Computed values

Experimentally, ScVO4 (I41/amd) has a highest zone-centre phonon of 914.2 cm⁻¹ (powder, Raman). r2SCAN predicts that zircon-type ScVO4 (space group I4_1/amd, No. 141) has a maximum zone-center phonon frequency without the nonanalytic correction of 938 cm^-1, a position of the strongest Raman peak between 120 and 400 cm⁻¹ of 350 cm^-1, a scattering efficiency S of the strongest band at Raman shifts from 120 to 400 cm⁻¹ of 485.5 10⁻⁹ per cm and steradian, a fraction of the full spectrum's integrated Raman intensity due to the strongest line from 120 to 400 cm⁻¹ of 24 % and a total Raman efficiency S_tot in the 120–400 cm⁻¹ window without LO lines of 1044.8 10⁻⁹ per cm and steradian. r2SCAN, from the elastic constants gives benitoite-type BaZrSi3O9 a polycrystalline P-wave velocity V_P of 6.85 km/s, a transverse elastic wave velocity v_t of the polycrystalline material of 3.67 km/s and an elastic Debye temperature of 503 K. r2SCAN predicts that AcMgPb (space group I4/mmm) (remark: the magnetic order is undecided) has a maximum local magnetic moment of 0.05 μ_B, a net magnetization of 0.02 T and an abs((N_↑ − N_↓)/(N_↑ + N_↓)) at E_F of 30 %. r2SCAN gives a (10-14) slab of rhombohedral Ti7Al6 (space group R-3m, No. 166) an E_vac − E_F of 3.9 eV. r2SCAN predicts that tetragonal BeGeAs2 (space group I-42d, No. 122) has an electron-phonon coupling strength calculated with r2SCAN at a hole concentration of 0.05 per atom of 0.27, an Allen–Dynes log-average phonon frequency (0.05 holes/atom, r2SCAN) of 27.6 meV, a superconducting critical temperature T_c at a hole doping of 0.05 per atom (anisotropic theory, r2SCAN) of 0.0 K and a r2SCAN-calculated critical temperature for superconductivity at a hole doping level of 0.05 per atom of 0.0 K. Boltzmann equation in r2SCAN gives tetragonal MgGeP2 (space group I-42d, No. 122) a relative coherence contribution to the lattice thermal conductivity at 300 K (BTE, r2SCAN) of 0.93 %, a ratio of largest to smallest principal lattice thermal conductivity at 300 K from the phonon Boltzmann equation at the r²SCAN level of 1.15, a lowest principal lattice thermal conductivity at 300 K from the phonon Boltzmann equation with r2SCAN force constants of 22.57 W/m-K, a mean relative phonon linewidth at 300 K (BTE, r2SCAN) of 0.67 % and a lattice thermal conductivity (κ_xx + κ_yy + κ_zz)/3 at 300 K in r2SCAN of 23.7 W/m-K. HSE06 predicts that K3DyNb2O8 (space group P-3m1) (remark: 4f levels left out) has a calculated minimum direct energy gap of 6.01 eV. r2SCAN+rVV10 gives a (110) slab of tetragonal CaLa2Sb2 (space group I4/mmm, No. 139) an E_vac − E_F of 2.8 eV. HSE06, with r2SCAN's spin-orbit correction gives orthorhombic KCeAuS3 (space group Cmcm, No. 63) a calculated bandgap of the photodiode absorber of 1.64 eV. r2SCAN predicts that Pu2Ga (space group P63/mmc) has a modulus of rigidity (G) of 30 GPa and an E-modulus of 76 GPa. HSE06 gives monoclinic SrI4 (space group C2/m, No. 12) a calculated minimum direct energy gap of 2.54 eV and a calculated band gap with SOC of 2.30 eV. r2SCAN predicts that a (111) slab of tetragonal Hf2N (space group P4_2/mnm, No. 136) has an E_surf of 2.2 J m⁻². r2SCAN+rVV10 gives the (130) surface of SmSnBi (space group Cmcm) an E_surf of 0.9 J m⁻². phonons alone in r2SCAN, at 300 K gives Zr4GaC2 (space group P63/mmc) (spin-orbit: if heavy) a phonon-limited electrical resistivity at 300 K of 41.81 μΩ-cm and a 300 K mean free path of conduction electrons of 7.2 nm. AMSET without the carriers' screening of phonons (r2SCAN's bands fitted to HSE06's, with spin-orbit coupling) predicts that CdIn2GeN4 (space group I-42m) has a μ_e (AMSET, 600 K) of 342 cm2/V·s, a peak n-type thermoelectric power factor S²σ at 600 K from AMSET of 5.1 μW/(cm K²), a Seebeck coefficient calculated with AMSET at 600 K and an electron concentration of 10¹⁹ cm⁻³ of -130 μV/K, a peak dimensionless figure of merit for electron carriers at 600 K with an assumed phonon thermal conductivity κ_ph of 0.25, a second-best-axis μ_n at 600 K computed with AMSET of 318 cm2/V·s and an electron POP scattering rate at 600 K (undoped crystal) of 35.3 per ps. r2SCAN gives the (112) surface of BeZnGe2As4 (space group I-4) (remark: may be polar) an E_surf of 0.9 J m⁻².